Computed values

Compound; Space group; Case; Method; Remark; Result; experimental value
HInSe; P-1, triclinic; -; r2SCAN+D3(BJ); -; "arithmetic mean of the Voigt and Reuss shear moduli 9.38 GPa; isotropic Young's modulus in the Voigt–Reuss–Hill (VRH) scheme 22.70 GPa; Voigt-Reuss-Hill Poisson ratio ν_VRH 0.210"; -
PdO2F; C2221; +1.5% biaxial strain in the (010) plane; r2SCAN meta-GGA; -; "unit-cell parameter a 5.723 Å; unit-cell edge length b 6.403 Å; unit-cell edge length c 5.141 Å; crystal density 5.551 g/cc; mean nearest-neighbour distance 1.673 Å; shortest center-to-vertex distance in the O coordination polyhedron 1.314 Å"; -
Sc4AsSe4; C2/m; -; PET-OMAD-S (machine-learned potential); without LO-TO splitting; top zone-centre optical mode 264 cm^-1; -
Al3La2Pd4Si; P-4m2, tetragonal; +0.8% biaxial strain in the (100) plane; r2SCAN meta-GGA; -; "unit-cell edge length c 10.16 Å; crystal density 6.910 g/cc; mean nearest-neighbour distance 2.672 Å; shortest center-to-vertex distance in the Pd coordination polyhedron 2.509 Å; d_max from Pd to its first coordination shell 2.575 Å; out-of-plane strain ε⊥ for the (100) orientation -0.792 %"; -
zirconium germanate (ZrGeO4); I41/a, tetragonal; -1% biaxial strain in the (001) plane; r2SCAN meta-GGA; -; CBM effective mass 1.01 m_e; -
D019 Fe3Ge; P63/mmc, hexagonal; -; r2SCAN+SOC; -; "DOS within ~0.2 eV of EF 0.532 states/eV per atom; maximum site-projected spin moment 2.516 μ_B; maximum absolute site-resolved orbital moment m_orb 0.049 μ_B"; ordered moment = 2 μB (hexagonal kagome, Mn3Sn type, for Fe)
Pt2Pd3Ni3; Pmmm; -; GAM; -; theoretical E_gap 0.00 eV; -
FeHfLiO6Sn; R3, rhombohedral; -; r2SCAN+rVV10; not the ground state; formation energy from the elements -2.40 eV/atom; -
Al2CoPd6; Fmmm, orthorhombic; -; r2SCAN meta-GGA; doubtful; "DOS within ~0.2 eV of EF 0.706 states/eV per atom; electron spin polarization in an energy window around EF -58.22 %"; -
AlO6ScZn3; R3m, rhombohedral; at 1.5 GPa; DFT-LDA; -; hole effective mass mh* harmonically averaged over directions 1.100 m_e; -
C18H18Br2N2O2; P-1, triclinic; at 2 GPa; rVV10; -; hole effective mass mh* harmonically averaged over directions 1.918 m_e; -
Mo3Ir2NiSi3; P3m1; -; r2SCAN meta-GGA; -; mean atomic volume 15.9 Å^3/atom; -
InPt2U; I4/mmm, tetragonal; +3% biaxial strain in the (001) plane; HISS; -; magnetic moment 0.00 μB per atom; -
Al6LaMn; P4/mmm, tetragonal; -; MACE-MPA-0 (machine-learned potential); -; "arithmetic mean of the Voigt and Reuss shear moduli 39.94 GPa; isotropic Young's modulus in the Voigt–Reuss–Hill (VRH) scheme 102.2 GPa; c11 133.5 GPa; c12 35.40 GPa; c13 55.43 GPa; c33 140.0 GPa"; -
YGeTaO6; P42nm; -; SevenNet-0 (machine-learned potential); -; "c44 59.72 GPa; Voigt-Reuss-Hill Poisson ratio ν_VRH 0.308; aggregate compressional wave velocity VP 6.539 km s⁻¹; speed of sound (shear waves, polycrystal) 3.446 km s⁻¹; Debye temperature from elastic constants 498.8 K"; -
gamma''-NbNi3; I4/mmm, tetragonal; -0.75% biaxial strain in the (001) plane; PET-MAD-S 1.6 (machine-learned potential); -; "strain energy per atom 1.431 meV atom⁻¹; average of the two in-plane principal stresses (tension taken as positive) -2.561 GPa"; -
BiO3Ti; Pm-3m, cubic; -; r2SCAN meta-GGA; -; formation energy from the elements -2.16 eV/atom; -
MgO4SnZn2; P2/m, monoclinic; -; MACE-MPA-0 (machine-learned potential); -; K0 101 GPa; -
lead tungstate (PbWO4); I41/amd, tetragonal; -; DD-r2SCANH; -; theoretical E_gap 5.81 eV; PbWO4 (I41/a): band gap = 4.7 eV (thermoluminescence and photocurrent)
Mg2BiI; P4/mmm; -; DFT-LDA; doubtful: it includes the strain energy of another functional's geometry; formation energy from the elements -0.56 eV/atom; -
AsSbTe3; Pm, monoclinic; Pm order with 50% unlike pairs; DFT (PBEsol); -; mean atomic volume 31.0 Å^3/atom; -
ilmenite nickel titanate; R-3, rhombohedral; -2% uniaxial strain along [0001]; r2SCAN meta-GGA; -; "maximum site-projected spin moment 1.638 μ_B; strain energy per atom 3.063 meV atom⁻¹; stress along the uniaxial loading direction (positive for tension) -4.591 GPa"; unstrained NiTiO3 (R-3): ordered moment = 2.3 μB (for Ni, neutron diffraction)
In4GaP5; R-3m; -; DFT (PBEsol); -; theoretical E_gap 0.00 eV; Ga0.2In0.8P (alloy, F-43m): band gap = 1.54 eV (single crystal, 300 K, direct, absorption)
AlAu6; R-3, rhombohedral; -; DFT (PBEsol); -; mean atomic volume 17.1 Å^3/atom; -